Simulation summary

formula & symmetry & case & method & remark & result & experiment \\
\hline
Ir1 O3 Ti1 & R3c & - & DFT (LDA) & - & density of electronic states g(E) within roughly 0.2 eV on either side of the Fermi level 0.901 states/eV per atom & - \\
Bi2 La1 & Cmce & - & DFT-PBEsol & doubtful & density of electronic states g(E) within roughly 0.4 eV on either side of the Fermi level 0.452 states/eV per atom & - \\
Nb2 Re2 S5 Se3 & P3m1 & - & DFT (LDA) & - & magnetic moment per atom 0.00 μB per atom & - \\
lithium metaniobate (LiNbO$_3$) & Cc & under an applied pressure of 12 GPa & MACE-MPA-0 (machine-learned potential) & - & cell volume per atom 10.1 Å^3/atom & LiNbO3 (R3c) at ambient pressure: volume = 10.62 Å³/atom (293 K, diffraction) \\
TaNb4C5 & R-3m & +3% biaxial strain in the (0001) plane & PET-OMAD-S (machine-learned potential) & - & total energy per atom referenced to zero strain 24.22 meV/atom; average in-plane stress (tensile positive) 11.79 GPa & - \\
In2AuCl3 & P-3m1 & - & DFT-r2SCAN & - & m$_e$* 0.32 m_e & - \\
Al4 B1 Ga1 N6 & Cm & - & PET-OMat-S (machine-learned potential) & - & minimum optical phonon frequency ω$_{min}$ at the Γ point (imaginary modes negative) -238.6 1/cm & - \\
SnSi5C6 & Cm & +2.4% biaxial strain in the (001) plane, other dimensions held & DFT-PBEsol & - & calculated smallest direct gap 1.209 eV & - \\
Bi1 Ga4 Sb3 & P-43m & - & PET-OMAD-S (machine-learned potential) & - & E − E(P-4m2) 0.33 meV/atom & - \\
disodium disilicate (Na$_2$Si$_2$O$_5$) & P4/mmm & under biaxial strain of +0.5% in the (100) plane & DFT-PBE & - & unit-cell edge length c 7.607 Å; volumetric mass density 3.388 g/cm³; mean nearest-neighbor separation 1.882 Å; distance from oxygen to the closest atom in its first coordination shell 1.702 Å; largest O–ligand distance in the first coordination shell 1.753 Å; strain component in the direction normal to (100) -1.329 % & unstrained Na2Si2O5 (low-temperature form, P21/c): density = 2.57 g/cm³ \\
manganese selenophosphate (MnPSe$_3$) & R-3 & under an applied pressure of 8 GPa & rev-vdW-DF2 & - & calculated bandgap 0.16 eV & MnPSe3 (R-3) at ambient pressure: band gap = 2.5 eV \\
Nb1 S2 Te2 W1 & - & two-dimensional crystal, under an in-plane biaxial strain of -0.5% & DFT-r2SCAN & - & mean nearest-neighbor separation 2.526 Å; thickness d from the bottommost to the topmost atom 3.373 Å; distance from niobium to the closest atom in its first coordination shell 2.437 Å; largest Nb–ligand distance in the first coordination shell 2.797 Å & - \\
Re1 S2 Te2 W1 & P-6m2 & - & PET-OMat-S (machine-learned potential) & doubtful: it includes the strain energy of another functional's geometry & E$_f$ -0.23 eV per atom & - \\
In1 O7 Sc1 Zn4 & P6$_3$/mmc & (0001) plane strained biaxially by +3%, remaining dimensions unchanged & DFT-r2SCAN & - & calculated smallest direct gap 1.618 eV & - \\
Co1 V2 & Fm-3m & - & DFT-PBE & - & density of electronic states g(E) within roughly 0.2 eV on either side of the Fermi level 1.675 states/eV per atom; average v$_F$ 2.395 10⁵ m/s & - \\
Ge1 Pt1 Si1 V1 & Pm & under biaxial strain of +3% in the (001) plane & rev-vdW-DF2 & - & density of electronic states g(E) within roughly 0.2 eV on either side of the Fermi level 0.700 states/eV per atom; total energy per atom referenced to zero strain 16.92 meV/atom; average in-plane stress (tensile positive) 5.230 GPa & - \\